First-principles data

PBE0@PBE run on ordered Sn₀.₅Si₀.₅C [P3m1, trigonal] finished: calculated VBM–CBM gap = 2.5 eV
HSE06@PBE run on Al₂As₅Ga₄P [P3m1, trigonal] finished: calculated widest gap in the density of states around E_F = 1.544 eV, calculated ε(lowest unoccupied) − ε(highest occupied) = 1.544 eV
LDA run on ZrTiN2 [C2/m] finished: near-Fermi-level density of states (DOS, window half-width ≈ 0.4 eV) = 0.395 states/eV per atom
PET-OMAD-S (machine-learned potential) run on intermetallic RuCuAl [F4̄3m, cubic] finished: volume = 15 Å3/atom
LDA run on titanium vanadium oxide TiVO₄ [I4̄m2, tetragonal] (remark: doubtful: it includes the strain energy of another functional's geometry) finished: formation energy from the elements = -3.1 eV per atom
LDA run on matlockite-type ClOY, Ba substituting for Y, on 1 of 8 sublattice sites (remark: doubtful: it relaxed to a cell whose proportions differ from the given one's by over 8%) finished: substitution energy = 4.4 eV
PBEsol+D3(BJ) run on rocksalt MgTe (110) surface, 16.7 Å thick film finished: calculated direct band gap = 0.527 eV; vs lab value: bulk MgTe (F-43m): band gap = 3.6 eV
PET-OMat-S (machine-learned potential) run on zincblende InN finished: Voigt–Reuss–Hill shear modulus = 55.28 GPa, aggregate Young's modulus Y (VRH) = 143.7 GPa, stiffness matrix element C11 = 162.4 GPa, stiffness matrix element C12 = 98.50 GPa, stiffness matrix element C44 = 79.76 GPa, polycrystalline Poisson's ratio ν (Hill average) = 0.300
HSE06 run on lanthanum yttrium oxide LaYO₃ [P3m1, trigonal], Cd substituting for Y, on 1 of 6 sublattice sites finished: calculated widest gap in the density of states around E_F = 4.937 eV, calculated ε(lowest unoccupied) − ε(highest occupied) = 0.085 eV, total magnetization of the cell = 1 μ_B, maximum local spin moment = 0.103 μ_B
AM05 run on Zr3CN2 [P-3m1], neutral N interstitial, 36-atom cell, from the pure elements (remark: doubtful: it includes the strain energy of another functional's geometry) finished: formation energy = 2.4 eV
GGA-PBE run on Al₂As₅In₄P [Cm, monoclinic] finished: formation energy from the elements = -0.3 eV per atom
LDA run on intermetallic Th₃Sc [Pm3̄m, cubic] (remark: doubtful) finished: near-Fermi-level density of states (DOS, window half-width ≈ 0.4 eV) = 1.485 states/eV per atom, mixing energy relative to Th and Sc in the Fm3̄m structure = 56.34 meV atom⁻¹
rev-vdW-DF2 run on rhombohedral GeSe [R3m, rhombohedral], 2D sheet, thickness of 2 layers finished: average nearest-neighbour interatomic distance = 2.566 Å, thickness d from the bottommost to the topmost atom = 5.919 Å, mean interlayer spacing ⟨d⟩ = 4.479 Å
r²SCAN run on lithium titanium fluoride Li₂TiF₆ [P4₂/mnm, tetragonal], neutral F-site vacancy (site 2 of 2), 36-atom host supercell finished: calculated widest gap in the density of states around E_F = 4.906 eV, calculated ε(lowest unoccupied) − ε(highest occupied) = 0.000 eV
GGA-PBEsol run on intermetallic MgTaReZn [F4̄3m, cubic], vanadium substituting for Re, on 1 of 8 sublattice sites finished: substitution energy = 1.1 eV
r²SCAN run on Al₂AsGaSb₂ [Imm2, orthorhombic] finished: electron effective mass m* = 0.17 m0
LDA run on CsCl-type AlFe (110) surface, 10.3 Å thick film finished: near-Fermi-level density of states (DOS, window half-width ≈ 0.2 eV) = 1.080 states/eV per atom, spin polarization near E_F = -54.53 %, maximum local spin moment = 1.646 μ_B
MACE-MPA-0 (machine-learned potential) run on nickel platinum silicide Ni₂Pt₄Si₃ [Amm2, orthorhombic] finished: formation energy from the elements = -0.6 eV per atom
AM05 run on titanium vanadium silicide TiVSi₄ [F222, orthorhombic], (110) surface, 8.1 Å thick film finished: electron work function = 3.9 eV
LDA run on marcasite-type FeSe2 [Pnnm], (100) surface, 4.7 Å film (remark: doubtful) finished: surface energy per unit area = 2.0 J/m2
GGA-PBEsol run on titanium iridium oxide TiIrO₄ [Cmmm, orthorhombic], neutral Ir-site vacancy, 24-atom host supercell finished: average displacement of first-nearest-neighbor atoms away from the defect site = 0.170 Å, maximum host-atom displacement = 0.254 Å
PET-OMat-S (machine-learned potential) run on SnGe3Se2Te2 [Cm] finished: volume = 27 Å3/atom
HSE06@PBE run on CdPbSeTe (112̄0) surface [R3m, rhombohedral], 4.4 Å thick film finished: calculated direct band gap = 2.832 eV
GGA-PBEsol run on NbPSe (001) surface [Immm, orthorhombic], 12.4 Å thick film finished: near-Fermi-level density of states (DOS, window half-width ≈ 0.2 eV) = 0.413 states/eV per atom